Calculated properties

PbZnSe2 [Cm]; DFT-LDA; volume 26.2 Å³/atom
fcc W; MEAM (force field); volume 16.1 Å³/atom; vs lab value: W (Im-3m): volume 15.85 Å³/atom (298 K, diffraction)
Cu6SeS5 [Cm], -1.6% (010) biaxial strain; PET-OMat-S (machine-learned potential); volume 17.1 Å³/atom
Sr2CeWS6 [P4/mmm], at 8 GPa; SevenNet-0 (machine-learned potential); volume 23.2 Å³/atom
InGaO3 [Cm], +3% (100) biaxial strain; DFT (PBE); volume 12.7 Å³/atom; vs lab value: unstrained InGaO3 (P63/mmc): volume 11.42 Å³/atom (diffraction)
WGeSi [I4mm]; r2SCAN meta-GGA; volume 14.2 Å³/atom
Ba3Ti2SnO9 [Cmmm], under uniaxial strain of -2.4% in the [100] direction; r2SCAN meta-GGA; volume 13.0 Å³/atom
ordered Hf0.5Ti0.5Si2 [Amm2]; PET-OMAD-S (machine-learned potential); volume 14.9 Å³/atom
BaCaW2O8 [I-4]; DFT (PBE); volume 15.5 Å³/atom
Pd3TeSe5 [P31m]; PET-MAD-S 1.6 (machine-learned potential); volume 21.4 Å³/atom
Hf2ZrTiO8 [Cmm2], under uniaxial strain of -2% in the [100] direction; DFT (PBE); volume 12.1 Å³/atom
CrB-type ZrPt; DFT (PBEsol); volume 18.7 Å³/atom; vs lab value: ZrPt (Pm-3m): volume 18.13 Å³/atom (diffraction)
Ta3W4Ag [Pm], under uniaxial strain of +0.5% in the [010] direction; EAM (force field); volume 17.0 Å³/atom
GaAlAsSb [P3m1]; PET-OMat-S (machine-learned potential); volume 26.7 Å³/atom
CuO [P4/nmm]; rev-vdW-DF2; volume 11.8 Å³/atom; vs lab value: CuO (C2/c): volume 10.11 Å³/atom (diffraction)
NbWAsP3 [Cm], +2.4% (001) biaxial strain; DFT (PBEsol); volume 15.9 Å³/atom
NaLiMn2S4 [Pmm2]; DFT (PBE) (remark: not the ground state); volume 17.6 Å³/atom
HfSiC2 [P3m1]; PET-OMat-S+D3(BJ) (machine-learned potential); volume 13.0 Å³/atom
PtMn [P4/mmm]; DFT (PBE); volume 14.7 Å³/atom; vs lab value: volume 14.66 Å³/atom (diffraction)
Ti2CCl2 [P-3m1]; rVV10; volume 15.8 Å³/atom
Hf2ZrO6 [Immm]; r2SCAN meta-GGA; volume 10.8 Å³/atom
Nb2O5 [Pbam], at p = 10 GPa; DFT (PBEsol); volume 11.6 Å³/atom; vs lab value: Nb2O5 (C2/c) at ambient pressure: volume 11.91 Å³/atom (diffraction)
WMoSi2C4 [P3m1], -0.5% (0001) biaxial strain; DFT (PBEsol); volume 11.3 Å³/atom
Dy2V12AlSn11 [P-6m2]; DFT (PBE); volume 18.5 Å³/atom